Computed values

formula & space group & case & method & remark & result & experimental value \\
\hline
face-centered cubic Ar & - & - & rVV10 & - & Poisson's ratio (Hill average) 0.284 & Poisson's ratio 0.27 (solid, 60 K, sonic) \\
HfN & P$\bar{6}$2m & (0001)-plane biaxial strain: +3% & HSE & doubtful: the average over energy may be far from the value at the Fermi level itself, and can even change the other way & density of states within about 0.2 eV of the Fermi level 0.474 states/eV per atom & - \\
GeClBr & C2/m & - & rev-vdW-DF2 & - & mean electron effective mass 0.44 m_e & - \\
Sc2Ge2S7 & C2/m & - & MACE-MPA-0 (machine-learned potential) & - & formation energy -0.86 eV/atom & - \\
In5GaSe6 & Cm & +1% biaxial strain in the (001) plane & HSE06+D3 & - & volume 29.6 Å³/atom & - \\
Sb$_{2}$InSn & P4/mmm & under biaxial strain of -3% in the (001) plane, other dimensions fixed & HISS & - & mean in-plane stress, positive in tension -6.178 GPa & - \\
L12 PdCu$_{3}$ & Pm$\bar{3}$m & -2% axial strain in the [111] direction & WC & - & volume 12.3 Å³/atom & unstrained PdCu3 (Pm-3m): volume 12.56 Å³/atom (diffraction) \\
Ti$_{8}$Co$_{7}$Ir & I4/mmm & 12 GPa & HSE & - & net magnetic moment 0.44 μB/atom & - \\